1. cobalt monoboride (space group P-6m2, #187): WC computed band gap 0.00 eV [observed: CoB (Pnma): band gap 0 eV (a metal, no gap)]
2. Ag5Si (space group P-62m, #189): mBEEF computed band gap 0.00 eV
3. Zn3HgBeSe5 (space group C2, #5), ordered, space group C2, 50% unlike pairs: HSE computed band gap 1.98 eV
4. Pd8Sn2Bi (space group C2/m), -1.6% uniaxial strain along [100]: r²SCAN computed band gap 0.00 eV
5. ordered Hf0.2Ti0.8S2 (space group P-3m1, #164): r²SCAN+D3(BJ) computed band gap 0.33 eV
6. FeB-type titanium monoboride, +1.2% biaxial strain parallel to (010): HSE computed band gap 0.00 eV [observed: unstrained TiB (Pnma): band gap 0 eV (a metal, no gap)]
7. In2CdCu2Se5 (space group Cm, #8), -1.6% biaxial strain parallel to (001): HSE computed band gap 0.62 eV
8. C8H6I4 (space group P-1, #2), at 4.5 GPa: r²SCAN+D3(BJ) computed band gap 2.11 eV
9. Y2Mg2O5 (space group P63/mmc, #194), lattice fixed to that of Mg2Sc2O5: HSE computed band gap 4.64 eV
10. Ni5V (space group Cmmm, #65): MGGAC computed band gap 0.00 eV
11. germanium selenide (space group P63/mmc, #194), at 1 GPa: WC computed band gap 0.00 eV [observed: GeSe (Pnma) at ambient pressure: band gap 1.13 eV (single crystal, room-temperature absorption)]
12. CuAg2AsTe4 (space group I-4, #82): optB86b-vdW computed band gap 0.00 eV
13. W2PtTe3Se3 (space group R3, #146): rev-vdW-DF2 computed band gap 0.00 eV
14. Ni4PtCoMn6 (space group Amm2, #38): r²SCAN computed band gap 0.00 eV
15. ScGaAl2N4 (space group P1): GW (G0W0 from HSE06) computed band gap 5.07 eV
16. ordered Hg0.75Zn0.25Te (space group Amm2, #38): HSEsol computed band gap 0.21 eV
17. GeSi3C3Sn (space group P3m1, #156), uniaxial [0001] strain of -3%, laterally clamped: PBEsol+SOC computed band gap 0.00 eV
18. IrTiO3 (space group R-3m, #166): PBEsol+U computed band gap 0.00 eV
19. NaLi3O4 (space group P-1), P-1 order with 44% unlike pairs: GGA-PBEsol (remark: doubtful: the cells may differ in a second way, such as a distortion that only some of them made, so their differences needn't come from the stated change) computed band gap 2.40 eV
20. In4Pt3IrSr2 (space group P-4m2, #115), lattice fixed to that of Sr2IrPt3Al4: DFT-LDA computed band gap 0.00 eV
21. MgCdSeTe (space group R3m): DD-RSH-CAM computed band gap 2.07 eV
22. TiCu2Rb2S4 (space group P42/mcm, #132), (001)-plane biaxial strain: +1%, cell clamped out of plane: HSE computed band gap 2.72 eV [observed: unstrained TiCu2Rb2S4 (P42/mcm): optical gap 2.19 eV (at an unstated temperature, from optical measurements)]
23. Ba2TiSnS6 (space group P4mm), -2.4% biaxial strain in the (001) plane: r²SCAN+rVV10 computed band gap 0.00 eV
24. triiron tetraselenide (space group P63/m, #176): DFT-LDA computed band gap 0.00 eV [observed: Fe3Se4 (C2/m): band gap 0 eV (metallic, no gap)]